| crystal | space group | case | functional | remark | result | experiment |
|---|---|---|---|---|---|---|
| AlCa2Si3 | Imm2 | - | r2SCAN meta-GGA | - | formation energy -0.4 eV/atom | - |
| ZnPbS2 | Pmn21 | - | DFT-LDA | without LO-TO splitting | highest zone-center phonon 361 cm-1 | - |
| tetragonal silver indium selenide | - | - | rev-vdW-DF2 | - | theoretical band gap 0.0 eV | band gap = 1.2 eV (chalcopyrite, 298 K) |
| zinc-blende cadmium telluride | - | ε_biax = -1% in the (110) plane | r2SCAN meta-GGA | - | density 5.714 g/cm³; mean distance to the nearest neighbour 2.826 Å; shortest distance from Te to its first shell of neighbours 2.826 Å; longest distance from Te to its first shell of neighbours 2.833 Å; strain normal to the (110) plane 0.940 % | unstrained CdTe (cubic, F-43m): density = 5.86 g/cm³ |
| Bi4As2Se3S | Cm | - | PBEsol0 | - | volume 26 Å³/atom | - |
| Al2InNAs2 | Cm | - | DFT (PBEsol) | - | volume 19 Å³/atom | - |
| Zr2Ge | I4/mcm | - | HSE06 hybrid DFT | without LO-TO splitting | highest zone-center phonon 261 cm-1 | - |
| orthorhombic platinum silicide | Pnma | biaxially strained by +3% in the (100) plane, cell otherwise fixed | r2SCAN meta-GGA | - | density of states within about 0.2 eV of the Fermi level 0.249 states/eV per atom; energy relative to the unstrained cell 34.11 meV/atom; mean in-plane stress, positive in tension 11.04 GPa | - |
| Zr2ScAg | Pmm2 | - | r2SCAN meta-GGA | - | formation energy -0.1 eV/atom | - |
| mercuric chloride (HgCl2) | P3m1 | - | rVV10 | - | volume 26 Å³/atom | HgCl2 (Pnma): volume = 27.37 Å³/atom (diffraction) |
| SnHfCa2O6 | C2/m | - | r2SCAN meta-GGA | without LO-TO splitting | highest zone-center phonon 789 cm-1 | - |
| PtNb2Ta2 | Cm | under uniaxial strain of +3.6% in the [010] direction, other dimensions fixed | optB86b-vdW | - | density of states within about 0.2 eV of the Fermi level 0.844 states/eV per atom | - |
| Sn3InAu2 | P-4m2 | - | MACE-MPA-0 (machine-learned potential) | - | lowest optical phonon at the zone centre (negative if imaginary) 40.13 cm⁻¹ | - |
| AlIn2BAs4 | Amm2 | - | r2SCAN meta-GGA | - | density 5.118 g/cm³; mean distance to the nearest neighbour 2.332 Å; lattice constant a 3.989 Å; lattice constant b 7.972 Å; lattice constant c 11.57 Å | - |
| Cs3RbN6Cl2 | P4 | - | r²SCAN+D3(BJ) | doubtful: it includes the strain energy of another functional's geometry | formation energy -0.9 eV/atom | - |
| Cd2Be3STe4 | Cm | - | DFT (PBEsol) | doubtful | mean electronic relative permittivity 8.065; long-wavelength refractive index (mean over directions) 2.840 | - |